Computed values

| Formula | Space group | System | Method | Remark | E_f [eV atom⁻¹] | expt. |
|---|---|---|---|---|---|---|
| tetragonal Ba2Mg4Au2ZnCd | P4mm | 2 + 2 superlattice | r²SCAN | - | -0.4 | - |
| Cu2CdGeSe2S2 | P-42m | 2 + 2 superlattice | PBEsol | - | -0.4 | - |
| RuWO4 | P-421m | 2 + 2 superlattice | PBEsol | - | -1.7 | - |
| tetragonal BaSrAu2P2 | I-4m2 | 1 + 1 superlattice | LDA | doubtful: it includes the strain energy of another functional's geometry | -0.9 | - |
| monoclinic Ag2Cd2InGa | Pm | - | PBEsol | - | 0.0 | - |
| Cr3Si-type trimolybdenum silicide | - | - | LDA | doubtful: it includes the strain energy of another functional's geometry | -0.4 | formation enthalpy = -125.2 kJ/mol (298 K, combustion calorimetry) |
| tetragonal BeHgSi2As4 | I-4 | - | PBEsol | - | -0.1 | - |
| Li2YAg | F-43m | - | PBEsol | - | 0.0 | - |
| TaFeNi2 | P4/mmm | - | SCAN | doubtful: it includes the strain energy of another functional's geometry | -0.2 | - |
| Hf4C3S | Cmmm | - | HSE06 | doubtful: it includes the strain energy of another functional's geometry | -1.2 | - |
| CsAlBiH | P3m1 | - | HSE06 | - | -0.3 | - |
| Fe3Ni | C2/m | - | LDA | doubtful: it includes the strain energy of another functional's geometry | 0.1 | - |
| tetragonal HfZrNb4N2 | P4mm | 1 + 1 superlattice | HSE06 | - | -0.9 | - |
| orthorhombic Sc3TiNiPt | Pmma | 2 + 2 superlattice | TM | doubtful: it includes the strain energy of another functional's geometry | -0.5 | - |
| Nb2NiPt | Pmm2 | 1 + 1 superlattice | LDA | doubtful: it includes the strain energy of another functional's geometry | -0.4 | - |
| MnPtNi6 | P4/mmm | 1 + 1 superlattice | LDA | - | 0.0 | - |
| K2RuI6 | Fm-3m | - | PBEsol | - | -0.8 | - |
| tetragonal Ta2WMn | P4/mmm | - | RPA@r²SCAN | - | -0.1 | - |
| monoclinic W2Pt2AlCu | P2_1/m | 2 + 2 superlattice | MACE-MPA-0 (machine-learned potential) | - | -0.3 | - |
| BaSb2 | P21/m | - | PBEsol | - | -0.8 | - |
| trigonal Co2PdNi3 | P3m1 | - | PBEsol | - | 0.1 | - |
| In2Ga2P2AsSb | P-4 | 2 + 2 superlattice | PBEsol | - | -0.2 | - |
| orthorhombic GdYRu2Pd2 | Pmma | 2 + 2 superlattice | PET-OMat-S (machine-learned potential) | - | -0.5 | - |
| orthorhombic V2Ni3Pd3 | Pmmn | 2 + 2 superlattice | r²SCAN | - | -0.2 | - |
| MgPd3 | Pmmn | - | PBEsol | - | -0.4 | - |
| monoclinic ordered Hg0.5Cd0.5S | Cm | - | PET-MAD-S 1.6 (machine-learned potential) | - | -0.5 | - |
| cubic Sc2RuCu | Fm-3m | - | PET-OMat-S (machine-learned potential) | - | -0.4 | - |
| orthorhombic RhSn2 | Cmce | - | MACE-MPA-0 (machine-learned potential) | - | -0.4 | - |
| SrCaNb2O6 | P4/mmm | 1 + 1 superlattice | vdW-DF-cx | doubtful: it includes the strain energy of another functional's geometry | -3.1 | - |
| orthorhombic Nb4Co4InGa | Pmc2_1 | 2 + 2 superlattice | PBEsol | - | -0.2 | - |
| monoclinic Rb2AlGaS4 | Pm | 2 + 2 superlattice | r²SCAN | - | -1.3 | - |
| BaLiAs | Cmcm | - | r²SCAN-L | doubtful: it includes the strain energy of another functional's geometry | -1.0 | - |